First-principles data

Q: What does r2SCAN give for ScSr2F7 (P21/c)?
A: The volume is 13.6 Å³/atom.

Q: What does r²SCAN+U give for WMn2F7 (C2)?
A: The largest atomic moment is 4.16 μB, the magnetisation is 0.00 T and the lead of parallel spins over the best other order is -43 meV per magnetic atom.

Task: estimate the r²SCAN+rVV10 result for SrI2 (R-3).
Answer: theoretical least direct gap 4.61 eV

Q: What does r2SCAN give for TaCoTe2 (P21/c)?
A: The volume is 24.0 Å³/atom.
In experiments on it, the volume is 22.21 Å³/atom (298 K, diffraction).

Task: estimate the r²SCAN+U result for CrCoZnO4 (P-4m2).
Answer: density 5.78 g/cm³

Q: What does PBE give for Ru3VTa2 (C2/m)?
A: The volume is 15.3 Å³/atom.

Q: What does PBE give for NiCrSi2 (P21)?
A: The volume is 11.8 Å³/atom.

Q: What does r2SCAN give for PuZnBa2O6 (Fm-3m)?
A: The formation energy is -2.73 eV/atom.

Task: estimate the r2SCAN result for KEu2Ta3O10 (P4/mmm).
Answer: theoretical band gap 0.00 eV

Q: What does r2SCAN give for beta-W-type InNb3?
A: The formation energy is -0.05 eV/atom.

Task: estimate the PBE result for VTa3O6 (P-1).
Answer: density 8.64 g/cm³ and cohesive energy 7.23 eV/atom

Q: What does r2SCAN give for PbSrBa (F-43m)?
A: The magnetic moment is 0.00 μB/atom.

Q: What does r2SCAN give for BiPt2Gd2Sb (P-4m2)?
A: The formation energy is -1.21 eV/atom.

Task: estimate the r²SCAN+rVV10 result for KBS2 (R-3c).
Answer: magnetic moment 0.00 μB/atom

Task: estimate the PBE result for WTe2 (Pnma).
Answer: density 8.27 g/cm³, energy above competing phases -71 meV/atom, cohesive energy 4.51 eV/atom and states at Fermi level 0.166 per eV per atom
In the lab, WTe2 (Pmn21) shows a density of 9.43 g/cm³.

Task: estimate the r²SCAN+rVV10 result for CsInO2 (I-42d).
Answer: density 5.66 g/cm³, energy above competing phases 14 meV/atom and cohesive energy 4.01 eV/atom

Q: What does r2SCAN give for RuSmSi (P4/nmm) (remark: 4f moments left out)?
A: The magnetic moment is 0.00 μB/atom.
Experimentally, it has a saturation moment per atom of 0.05 μB (magnetization).

Q: What does PBE give for Rb3Ta3O12B2 (P-62m)?
A: The magnetic moment is 0.00 μB/atom.

Task: estimate the r2SCAN result for Sc2Fe3Rh (R-3m).
Answer: largest atomic moment 2.77 μB, magnetisation 0.84 T, size of the spin polarisation at Fermi level 33 % and lead of parallel spins over the best other order 91.4 meV per magnetic atom

Task: estimate the PBE result for Pr2Co13B4 (P-6m2) (remark: 4f moments left out).
Answer: magnetic moment 0.61 μB/atom

Q: What does HSE06 give for HfO2 (P-43m)?
A: The formation energy is -3.58 eV/atom.
In experiments on HfO2 (phase not stated), the formation enthalpy is -1113.5 kJ/mol (298 K).

Q: What does PBE give for ZrTiSb (I4/mmm)?
A: The formation energy is -0.64 eV/atom.

Task: estimate the r2SCAN result for AlMnAu2 (P4/mmm).
Answer: density 12.18 g/cm³, energy above competing phases 41 meV/atom, cohesive energy 3.75 eV/atom and states at Fermi level 0.34 per eV per atom

Task: estimate the PBE result for MnNiTeO6 (P312).
Answer: largest atomic moment 2.31 μB, magnetisation 0.00 T and lead of parallel spins over the best other order -29 meV per magnetic atom

Task: estimate the r2SCAN result for SnHfMn2 (Fm-3m).
Answer: magnetic moment 1.47 μB/atom

Q: What does r²SCAN+rVV10 give for Ta7BiO19 (P-6c2)?
A: The theoretical least direct gap is 3.61 eV.

Task: estimate the PBE result for Sn4Pd4Er3 (Immm).
Answer: volume 21.7 Å³/atom

Task: estimate the r2SCAN result for U3SiN (Pm-3m).
Answer: density 12.69 g/cm³, energy above competing phases 243 meV/atom, cohesive energy 5.72 eV/atom and states at Fermi level 1.08 per eV per atom

Task: estimate the r²SCAN+D4 result for C6N4Cl4 (C2/m).
Answer: formation energy 0.02 eV/atom

Task: estimate the r²SCAN+U result for V2Cr3O10 (P21).
Answer: volume 9.8 Å³/atom

Q: What does r2SCAN give for Ni3PbGeS2 (R-3m)?
A: The theoretical band gap is 0.00 eV.

Task: estimate the r²SCAN linear response, Monte Carlo result for Fe2CuS3 (Cc).
Answer: Néel temperature by linear response 1027 K